Computed values

When AuCu3-type NpPd$_3$ is calculated with HSE06, the total magnetic moment per atom is 0.00 μ_B/atom.

We ran r2SCAN on Fe$_3$Ni$_7$ (C2/m) ((001) plane strained biaxially by +4.5%, remaining dimensions unchanged) and found that its total magnetic moment per atom is 1.46 μ_B/atom. Experimentally, unstrained Fe0.3Ni0.7 (alloy, Fm-3m) has a saturation moment per atom of 1.26 μB (magnetisation).

When MgVCo$_4$Ga$_2$ (P4/mmm) (lattice fixed to that of MgVRh$_4$Ga$_2$) is calculated with LDA, the total magnetic moment per atom is 0.15 μ_B/atom.

We ran PBEsol on FeCoMnNi (P2/m) (lattice fixed to that of FeCoPtNi) and found that its total magnetic moment per atom is 2.03 μ_B/atom. In experiments on unstrained FeCoMnNi (fcc, Fm-3m), the saturation moment per atom is 0.19 μB (as-cast, not at 0 K).

We ran HSE06 on orthorhombic PVO$_4$ (Cmcm) (spin spiral, turn angle 90°) and found that its total magnetic moment per atom is 0.00 μ_B/atom.

When VSeTe (P3m1) is calculated with PBEsol+SOC, the total magnetic moment per atom is 0.34 μ_B/atom.

When LaFeO$_3$ (Pm$\bar{3}$m) is calculated with PBEsol, the total magnetic moment per atom is 0.53 μ_B/atom. When LaFeO3 (orthorhombic perovskite, Pnma) is measured, the saturation moment per atom is 0.0088 μB (single crystal, in a saturating field, weak ferromagnetic moment of canted antiferromagnet, bulk).

When Ta2MoPd9 (P4/mmm) is calculated with MVS, the total magnetic moment per atom is 0.35 μ_B/atom.

When ordered MnAl$_{1.5}$Ga$_{1.5}$ (C222) is calculated with HSE06, the total magnetic moment per atom is 0.91 μ_B/atom.

When BaCu$_3$O$_4$ (Cmmm) (-2.25% [100] uniaxial strain) is calculated with PBEsol (remark: doubtful), the total magnetic moment per atom is 0.05 μ_B/atom.

We ran TASK on CaMnSb$_2$ (P4/nmm) (+3% (001) biaxial strain) and found that its total magnetic moment per atom is 0.00 μ_B/atom.

When CoMnVS$_4$ (Cm) (parallel (FM) spin order) is calculated with AM05, the total magnetic moment per atom is 0.16 μ_B/atom.

When NiZrO$_3$ (R$\bar{3}$) (lattice fixed to that of NiTiO$_3$) is calculated with GAM, the total magnetic moment per atom is 0.40 μ_B/atom.

When RuTi$_2$O$_6$ (P312) is calculated with BLYP, the total magnetic moment per atom is 0.21 μ_B/atom.

When Fe$_2$Ir$_2$Pd$_3$ (R3m) is calculated with PBEsol, the total magnetic moment per atom is 0.83 μ_B/atom.

When Mn$_2$AlB$_2$ MAB phase (+2.4% (001) biaxial strain) is calculated with HSE06 (remark: doubtful: the run may have ended in a false, metastable or unconverged electronic or spin state), the total magnetic moment per atom is 0.20 μ_B/atom.

We ran r2SCAN on MnCo$_2$Ni$_9$ (P4/mmm) and found that its total magnetic moment per atom is 1.18 μ_B/atom.

We ran HSE06 on Co3CuNi4 (Cm) (+3% biaxial strain in the (001) plane) (remark: doubtful: the cells may be in different spin or electronic states, so their differences needn't come from the stated change) and found that its total magnetic moment per atom is 1.16 μ_B/atom.

When Pu2Rh2In (P4/mbm) is calculated with HSE06, the total magnetic moment per atom is 2.03 μ_B/atom.

When NiTaF$_6$ (I4/mmm) is calculated with PBEsol+U, the total magnetic moment per atom is 0.12 μ_B/atom.

We ran PBEsol on TaNb2TiCo8 (P3m1) and found that its total magnetic moment per atom is 0.27 μ_B/atom.

We ran PBEsol on Ni$_2$Co$_3$Ru$_5$ (Amm2) (Amm2 ordered phase, 40% dissimilar pairs) and found that its total magnetic moment per atom is 0.43 μ_B/atom.

We ran LDA on CoAlNO (Pmc2$_1$) (remark: not the ground state) and found that its total magnetic moment per atom is 0.75 μ_B/atom.

When UFeGa$_5$ (P4/mmm) (+1% [110] uniaxial strain) is calculated with r2SCAN (remark: doubtful), the total magnetic moment per atom is 0.16 μ_B/atom.